Simulation summary

crystal, symmetry, observed, theory, result
IrRu2Co, "P-6m2, hexagonal", -, MACE-MPA-0 (machine-learned potential), GH 174.0 GPa; aggregate Young's modulus Y (VRH) 441.9 GPa; elastic stiffness c11 598.2 GPa; elastic stiffness c12 213.9 GPa; elastic stiffness c13 178.6 GPa; elastic stiffness c33 545.9 GPa
Ge8Si7C, "Cm, monoclinic", -, PET-OMat-S (machine-learned potential), GH 52.29 GPa; aggregate Young's modulus Y (VRH) 128.0 GPa; ν (Hill average) 0.224; Vickers hardness (empirical model) 7.896 GPa; polycrystalline P-wave velocity 6.044 km/s; polycrystalline transverse sound velocity 3.606 km/s
InAl2Sb2As, "Imm2, orthorhombic", -, PET-OMAD-S (machine-learned potential), GH 26.51 GPa; aggregate Young's modulus Y (VRH) 67.82 GPa
2H-zinc monosulfide, -, "shear modulus 33.3 GPa (single crystal), Young's modulus 87.3 GPa (single crystal), C11 122 GPa (single crystal, ultrasonic), C12 59 GPa (single crystal, ultrasonic), C13 50.9 GPa", PBE, GH 32.66 GPa; aggregate Young's modulus Y (VRH) 84.85 GPa; elastic stiffness c11 116.4 GPa; elastic stiffness c12 52.42 GPa; elastic stiffness c13 39.62 GPa